* RhO$_2$ [Pa$\bar{3}$]: r2SCAN meta-GGA maximum local magnetic moment 0.34 Bohr magnetons, J$_s$ 0.33 T, abs((N_↑ − N_↓)/(N_↑ + N_↓)) at E$_F$ 29 %, lowest energy among non-FM spin configurations, referenced to FM 30 meV per magnetic atom
* Sr$_2$MnMoO$_6$ [I4/mmm]: r2SCAN meta-GGA maximum local magnetic moment 3.18 Bohr magnetons, J$_s$ 0.31 T, lowest energy among non-FM spin configurations, referenced to FM 59 meV per magnetic atom [expt.: Sr2MnMoO6 (P21/c): ordered moment 4.17 μB (for Mn, 1.8 K, neutron powder diffraction)]
* TiMo$_3$Mn$_2$B$_4$ [Amm2]: r2SCAN meta-GGA maximum local magnetic moment 2.64 Bohr magnetons, J$_s$ 0.00 T, abs((N_↑ − N_↓)/(N_↑ + N_↓)) at E$_F$ 0.00 %, lowest energy among non-FM spin configurations, referenced to FM -5 meV per magnetic atom
* Cr$_5$Se$_6$S$_2$ [C2/m]: r2SCAN meta-GGA maximum local magnetic moment 2.97 Bohr magnetons, J$_s$ 0.63 T, abs((N_↑ − N_↓)/(N_↑ + N_↓)) at E$_F$ 90 %, lowest energy among non-FM spin configurations, referenced to FM 17 meV per magnetic atom
* MnIrBr6 [R-3]: r2SCAN meta-GGA maximum local magnetic moment 4.37 Bohr magnetons, J$_s$ 0.23 T, abs((N_↑ − N_↓)/(N_↑ + N_↓)) at E$_F$ 86 %, lowest energy among non-FM spin configurations, referenced to FM 30 meV per magnetic atom
* Tb$_2$Co$_2$Ge [Cmmm]: r2SCAN meta-GGA (remark: 4f moments left out) maximum local magnetic moment 1.58 Bohr magnetons, J$_s$ 0.00 T, abs((N_↑ − N_↓)/(N_↑ + N_↓)) at E$_F$ 0.00 %, lowest energy among non-FM spin configurations, referenced to FM -45 meV per magnetic atom
* Cu2MnS3 [Fdd2]: r2SCAN meta-GGA maximum local magnetic moment 3.64 Bohr magnetons, J$_s$ 0.32 T, abs((N_↑ − N_↓)/(N_↑ + N_↓)) at E$_F$ 91 %, lowest energy among non-FM spin configurations, referenced to FM 58 meV per magnetic atom
* SrCuV2O7 [Pnma]: r²SCAN+U (remark: the magnetic order is undecided) maximum local magnetic moment 0.72 Bohr magnetons, J$_s$ 0.08 T, lowest energy among non-FM spin configurations, referenced to FM 0.0 meV per magnetic atom
* MnFeB$_2$ [Pmc2$_1$]: r2SCAN meta-GGA maximum local magnetic moment 2.46 Bohr magnetons, J$_s$ 1.54 T, abs((N_↑ − N_↓)/(N_↑ + N_↓)) at E$_F$ 11 %, lowest energy among non-FM spin configurations, referenced to FM 56 meV per magnetic atom [expt.: MnFeB2 (alloy, Pnma): saturation moment per atom 0.6816 μB (magnetometry)]
* LiCoAlF$_6$ [P4$_2$nm]: r²SCAN+U (remark: the magnetic order is undecided) maximum local magnetic moment 2.65 Bohr magnetons, J$_s$ 0.00 T, lowest energy among non-FM spin configurations, referenced to FM 0.0 meV per magnetic atom
* Ti$_4$MoCo$_3$ [P4/mmm]: r2SCAN meta-GGA maximum local magnetic moment 1.32 Bohr magnetons, J$_s$ 0.14 T, abs((N_↑ − N_↓)/(N_↑ + N_↓)) at E$_F$ 47 %, lowest energy among non-FM spin configurations, referenced to FM 32 meV per magnetic atom
* BaLaO [P4/nmm]: r²SCAN+rVV10 (remark: the magnetic order is undecided) maximum local magnetic moment 0.14 Bohr magnetons, J$_s$ 0.00 T, abs((N_↑ − N_↓)/(N_↑ + N_↓)) at E$_F$ 0.00 %
* Sc$_6$ReO$_{12}$ [R$\bar{3}$]: r2SCAN meta-GGA (remark: the magnetic order is undecided) maximum local magnetic moment 0.44 Bohr magnetons, J$_s$ 0.00 T, lowest energy among non-FM spin configurations, referenced to FM 0.0 meV per magnetic atom
* RuZn3 [I4/mmm]: r2SCAN meta-GGA maximum local magnetic moment 0.77 Bohr magnetons, J$_s$ 0.00 T, abs((N_↑ − N_↓)/(N_↑ + N_↓)) at E$_F$ 0.00 %, lowest energy among non-FM spin configurations, referenced to FM -12 meV per magnetic atom
* MnGaGe [P4/nmm]: r2SCAN meta-GGA maximum local magnetic moment 3.43 Bohr magnetons, J$_s$ 0.00 T, abs((N_↑ − N_↓)/(N_↑ + N_↓)) at E$_F$ 0.00 %, lowest energy among non-FM spin configurations, referenced to FM -19 meV per magnetic atom [expt.: ordered moment 1.66 μB (Cu2Sb type, for Mn, M(I) site), saturation magnetisation 0.417 T (293 K)]
* InCr$_3$Tc$_2$Se$_8$ [R$\bar{3}$m]: r2SCAN meta-GGA maximum local magnetic moment 3.19 Bohr magnetons, J$_s$ 0.00 T, lowest energy among non-FM spin configurations, referenced to FM -49 meV per magnetic atom
* ScCr(BO3)2 [R-3]: r2SCAN meta-GGA (remark: the magnetic order is undecided) maximum local magnetic moment 2.46 Bohr magnetons, J$_s$ 0.37 T, lowest energy among non-FM spin configurations, referenced to FM 0.0 meV per magnetic atom
* Sr$_3$RhN$_3$ [P6$_3$/m]: r2SCAN meta-GGA (remark: the magnetic order is undecided) maximum local magnetic moment 0.19 Bohr magnetons, J$_s$ 0.07 T, abs((N_↑ − N_↓)/(N_↑ + N_↓)) at E$_F$ 68 %
* MnNi$_4$Zn$_3$ [I4/mmm]: r2SCAN meta-GGA maximum local magnetic moment 3.70 Bohr magnetons, J$_s$ 0.60 T, abs((N_↑ − N_↓)/(N_↑ + N_↓)) at E$_F$ 0.00 %, lowest energy among non-FM spin configurations, referenced to FM 57 meV per magnetic atom
* Cu$_2$CoSiO$_5$ [C2/m]: r²SCANh maximum local magnetic moment 2.60 Bohr magnetons, J$_s$ 0.00 T, lowest energy among non-FM spin configurations, referenced to FM -5 meV per magnetic atom
* TlCrAsO$_6$ [C2]: r²SCAN+U (remark: the magnetic order is undecided) maximum local magnetic moment 1.68 Bohr magnetons, J$_s$ 0.23 T, lowest energy among non-FM spin configurations, referenced to FM 0.0 meV per magnetic atom
* SrAg$_3$F$_6$ [Cmmm]: r2SCAN meta-GGA maximum local magnetic moment 0.46 Bohr magnetons, J$_s$ 0.00 T, lowest energy among non-FM spin configurations, referenced to FM -1 meV per magnetic atom
* Sr$_4$Zn [Cmcm]: r2SCAN meta-GGA maximum local magnetic moment 0.07 Bohr magnetons, J$_s$ 0.00 T, abs((N_↑ − N_↓)/(N_↑ + N_↓)) at E$_F$ 0.00 %, lowest energy among non-FM spin configurations, referenced to FM -4 meV per magnetic atom
* Mg$_3$MnS$_4$ [P$\bar{4}$3m]: r2SCAN meta-GGA maximum local magnetic moment 4.24 Bohr magnetons, J$_s$ 0.00 T, lowest energy among non-FM spin configurations, referenced to FM -5 meV per magnetic atom